{"formula": "WCa2SrN4", "sg": "Pbca", "experiment": "volume = 16.82 Å³/atom (diffraction)", "xc": "r²SCAN", "atomic volume [Å^3/atom]": 17}
{"formula": "InBi3O7", "sg": "C2221", "xc": "HSE06", "atomic volume [Å^3/atom]": 14}
{"formula": "Si2Se", "sg": "P2/c", "xc": "r²SCAN", "atomic volume [Å^3/atom]": 23}
{"formula": "BaPd2Ga", "sg": "Pnma", "xc": "r2SCAN+rVV10", "atomic volume [Å^3/atom]": 21}
{"formula": "SnHg12", "sg": "Im-3", "xc": "r2SCAN+rVV10", "atomic volume [Å^3/atom]": 25}
{"formula": "Zn3CaO4", "sg": "Pm-3m", "xc": "r²SCAN", "atomic volume [Å^3/atom]": 11}
{"formula": "orthorhombic perovskite gadolinium orthogallate", "xc": "PBE0", "atomic volume [Å^3/atom]": 11}
{"formula": "Bi2InNa2", "sg": "C2/m", "xc": "r2SCAN+rVV10", "atomic volume [Å^3/atom]": 31}
{"formula": "VSn4Sr23O32", "sg": "Cmmm", "xc": "r2SCANh", "atomic volume [Å^3/atom]": 17}
{"formula": "HfTaAl6", "sg": "P4/mmm", "xc": "GGA-PBEsol", "atomic volume [Å^3/atom]": 16}
{"formula": "CoNd2Ge2", "sg": "C2/m", "xc": "GGA-PBEsol", "atomic volume [Å^3/atom]": 21}
{"formula": "Al2Pt2La", "sg": "P4/nmm", "xc": "r²SCAN", "atomic volume [Å^3/atom]": 20}
{"formula": "Os3Cr", "sg": "P63/mmc", "xc": "r²SCAN", "atomic volume [Å^3/atom]": 14}
{"formula": "V3Sb4", "sg": "C2/m", "xc": "r²SCAN", "atomic volume [Å^3/atom]": 23}
{"formula": "Nb8RhY7O32", "sg": "C2", "case": "NM calculation", "xc": "r2SCANh", "atomic volume [Å^3/atom]": 12}
{"formula": "thulium titanate", "sg": "Fd-3m", "xc": "r²SCAN", "atomic volume [Å^3/atom]": 11}
{"formula": "Ti8CN7", "sg": "Fm-3m", "xc": "GGA-PBEsol", "atomic volume [Å^3/atom]": 9}
{"formula": "chromium silicon telluride", "sg": "R-3", "xc": "r2SCAN+rVV10", "atomic volume [Å^3/atom]": 28}
{"formula": "OsSn7Zn8Cu8Ag8Se32", "sg": "I-4", "xc": "r2SCAN+rVV10", "atomic volume [Å^3/atom]": 24}
{"formula": "Rb2TeO3", "sg": "C2/m", "experiment": "volume = 22.73 Å³/atom (diffraction)", "xc": "r²SCAN", "atomic volume [Å^3/atom]": 23}
{"formula": "RhCr8Sc7Te8O48", "sg": "P-1", "xc": "r2SCAN+U", "atomic volume [Å^3/atom]": 11}
{"formula": "NiZr2As2", "sg": "P63/mmc", "xc": "r²SCAN", "atomic volume [Å^3/atom]": 18}
{"formula": "Ru3Co", "sg": "P-6m2", "xc": "r²SCAN", "atomic volume [Å^3/atom]": 13}
{"formula": "Hf15Ge16Sb", "sg": "Cm", "xc": "GGA-PBEsol", "atomic volume [Å^3/atom]": 18}
{"formula": "Cu8Si", "sg": "Cmcm", "xc": "r²SCAN", "atomic volume [Å^3/atom]": 11}
{"formula": "Cu4Ge", "sg": "I4/m", "xc": "r²SCAN", "atomic volume [Å^3/atom]": 12}
{"formula": "InGeO3", "sg": "P-31m", "xc": "r2SCAN+rVV10", "atomic volume [Å^3/atom]": 14}
{"formula": "Ga4Ti2Y", "sg": "I4/mmm", "experiment": "volume = 17.65 Å³/atom (diffraction)", "xc": "r2SCAN+rVV10", "atomic volume [Å^3/atom]": 18}
{"formula": "low cristobalite (silica)", "experiment": "volume = 14.36 Å³/atom (301 K, diffraction)", "xc": "HSE06", "atomic volume [Å^3/atom]": 15}
{"formula": "MnNiLiO4", "sg": "Imma", "xc": "HSE06", "atomic volume [Å^3/atom]": 9}
{"formula": "SnCdAg2Te4", "sg": "I-42m", "xc": "HSE06", "atomic volume [Å^3/atom]": 34}
{"formula": "Fe2Al3", "sg": "I4/mmm", "xc": "OFR2", "atomic volume [Å^3/atom]": 12}